crystal & space group & system & method & remark & calculated band gap [eV] & experiment \\
\hline
MgZn3Se4 & Pm & - & hybrid DFT (HSE06) & - & 2.6 & - \\
NiGeO3 & R32 & R32 order with 75% unlike pairs & DFT (PBEsol) & - & 0.8 & - \\
rhombohedral As2Te3 & - & +1.5% biaxial strain in the (0001) plane & vdW-DF-C09 & doubtful: the gap is so narrow that the bands may be crossed or inverted & 0.0 & unstrained As2Te3 (amorphous): optical gap = 0.82 eV (298 K, Tauc extrapolation, quadratic law, optical absorption) \\
C30H18 & P21/c & - & r²SCAN+D3(BJ) & - & 2.6 & - \\
BiSb3P4S4 & P1 & - & DFT (LDA) & - & 0.3 & - \\
BaFeCoP2 & C2 & - & DFT (PBEsol) & - & 0.0 & - \\
ZnHg4Se2Te3 & I-4m2 & - & B3LYP & - & 0.3 & - \\
ordered In0.6Al0.4P & R3m & - & hybrid DFT (HSE06) & - & 2.0 & In0.6Al0.4P (alloy, P63mc): band gap = 2.23 eV (nanostructure, 300 K, photoluminescence) \\
C2H6IAs & Pbca & on the lattice of C2H6ISb & optB88-vdW & - & 2.7 & - \\
Pd3Ag2 & P4/mmm & -1% biaxial strain in the (001) plane & hybrid DFT (HSE06) & - & 0.0 & - \\
LaMnSiN & P4/nmm & - & BEEF-vdW & - & 0.0 & - \\
GaAl5P4As2 & Cm & -2% biaxial strain in the (001) plane & DFT (r2SCAN) & - & 1.7 & - \\